DFT results

DFT-HSE06 gives Cu3NbTeSe3 in R3m a calculated E_g^dir of 2.50 eV.
DFT-PBEsol gives RhPdH4 in P4/mmm, tetragonal a 300 K nanowire resistivity for a square cross section 8 nm on a side of 35.1 micro-ohm cm.
linear response in PBEsol predicts that LiZrOsSn in F-43m, cubic has a λ of 0.69.
DFT-HSE06 predicts that NaTiSbO5 in Cc, monoclinic has a calculated energy band gap of 4.05 eV.
DFT-r2SCAN predicts that Mg6RhGe2H6 in P-3m1 has an intrinsic resistivity at 300 K of 54.0 micro-ohm cm.
DFT-r2SCAN gives Ca3ZnMnO6 in R-3c, rhombohedral a ρ_calc of 4.41 g/cc, a decomposition energy ΔE_d (compound minus competing phases) of -1 meV atom⁻¹ and a crystal binding energy relative to isolated atoms of 5.22 eV/atom.
DFT-r2SCAN predicts that Ca2Pb (dicalcium plumbide) in Pnma, orthorhombic has an E_form of -0.72 eV/atom. Experiment gives it a formation enthalpy of -51.5 kcal/mol (298 K).
DFT-r2SCAN gives Dy2Ga2As in P63/mmc, hexagonal (remark: 4f moments left out) a total magnetic moment per atom of 0.00 μB/atom.
r²SCAN+rVV10 predicts that Li5Pt2 in P4/mbm, tetragonal has a free-carrier plasma frequency along the direction where it is highest of 8.15 eV and a plasma frequency anisotropy (ω_p,max − ω_p,min) of 4.85 eV.
a learned potential, Reuss's bound at 300 K, on a structure that the potential relaxed and DFT didn't gives ScCoB4 in Pbam, orthorhombic a MLFF Reuss bound on the bulk modulus at T = 300 K of 218.4 GPa.
DFT-r2SCAN gives CsHfF5 in Cm, monoclinic an optical dielectric constant of 2.33, a frequency of the lowest-lying optic mode at the zone centre of -54 cm^-1 and a highest optical phonon frequency for q → 0 including the nonanalytic term of 622 cm^-1.
an independent-particle absorption spectrum (r²SCAN+rVV10, shifted to HSE06's gap) gives LuWSe2Br3 in P3, trigonal an optical birefringence at 589 nm of 0.566, a refractive index at 589 nm of 2.74 and a calculated offset of the absorption edge above E_g of 0.00 eV.
DFT-r2SCAN predicts that Zr3Tc2Ge3 in Cmcm, orthorhombic has a calculated energy band gap of 0.00 eV.
DFT-r2SCAN predicts that K2GeCl6 in P63mc has a ρ_calc of 2.56 g/cc, a decomposition energy ΔE_d (compound minus competing phases) of 26 meV atom⁻¹ and a crystal binding energy relative to isolated atoms of 3.06 eV/atom.
DFT-HSE06 predicts that Sr3As10P4 in P21/c, monoclinic has a calculated E_g^dir of 1.90 eV.
r²SCAN+rVV10 with independent particles and r²SCAN+rVV10's gap predicts that antiperovskite trisodium oxybromide has an IPA optical dielectric constant of 3.05 and a polarization-dependent absorption edge shift of 0.00 eV.
DFT-r2SCAN gives Li4La3Cu in P4/mmm, tetragonal a total magnetic moment per atom of 0.00 μB/atom.
DFT-r2SCAN gives Tl4CaF6 in R-3c (remark: without LO-TO splitting) a highest-frequency Γ mode without LO–TO splitting of 334 cm^-1.
r²SCAN+U predicts that alpha-iron(III) oxide in R-3c, rhombohedral has an E_form of -1.70 eV/atom. When it is measured, the formation enthalpy is -823.5 kJ/mol (298 K, Kubaschewski thermochemical tables).
r²SCAN, of the electrons alone, at long wavelengths predicts that VReO6 in P1, triclinic has a real part of the refractive index of 2.555 and an optical anisotropy Δn of 0.862.
DFT-r2SCAN gives GaAlO3 in R-3, rhombohedral (temperature: 300, doping: 20) a Fermi surface complexity factor at 300 K for a hole concentration of 10²⁰ cm⁻³ of 4.7, a (S²σ)_max for hole doping (CRTA, τ = 10 fs, T = 300 K) of 28.0 μW/(cm K²), a maximum p-type power factor along the best axis at 300 K (τ = 10 fs) of 39.2 μW/(cm K²) and a best-to-worst-axis S²σ ratio at 300 K, at the hole concentration that maximizes the best-axis S²σ of 1.7.
optB86b-vdW gives Bi2GeTe4 in R-3m, rhombohedral a total magnetic moment per atom of 0.00 μB/atom.
DFT-r2SCAN predicts that Sc2Se3 (scandium(III) selenide) in Immm, orthorhombic has an optical dielectric constant of 8.62, a minimum optical vibrational frequency of 78 cm^-1, a highest optical phonon frequency for q → 0 including the nonanalytic term of 311 cm^-1, a maximum principal refractive index n_max of 3.05 and a largest principal Born effective charge of Sc of 4.48 e.
DFT-r2SCAN gives RbCdScTe3 in Cmcm, orthorhombic a static dielectric constant ε_0 of 19.2.
DFT-PBEsol predicts that YPd6Pb in Fm-3m has a 300 K nanowire resistivity for a square cross section 8 nm on a side of 27.3 micro-ohm cm.
DFT-r2SCAN gives Ca2Pd4As3 in I-4m2, tetragonal a bandwidth of hyperbolic dispersion of 0.03 eV, a chroma C* of 6, a CIELAB lightness of 73, a colour coordinate a* of 5, a CIELAB b* of 3 and a lowest principal plasma energy of 2.29 eV.
DFT-PBEsol predicts that SrAl2H2 in P-3m1, trigonal has a calculated energy band gap of 0.00 eV.
DFT-r2SCAN gives CaC6 in P63/mmc, hexagonal an E_form of -0.06 eV/atom.
DFT-HSE06 gives Ag2GaSe2Br in I-4m2, tetragonal an E_form of -0.53 eV/atom.
DFT-r2SCAN predicts that NbPS in Immm, orthorhombic has an average volume per atom of 16.4 Å3/atom. Experimentally, it has a volume of 16.08 Å³/atom (diffraction).
DFT-r2SCAN gives Li2TlLuO4 in Pmc21, orthorhombic a ρ_calc of 7.91 g/cc, a decomposition energy ΔE_d (compound minus competing phases) of 9 meV atom⁻¹ and a crystal binding energy relative to isolated atoms of 4.83 eV/atom.
DFT-r2SCAN gives ZrCoH6 in F-43m, cubic a total magnetic moment per atom of 0.00 μB/atom.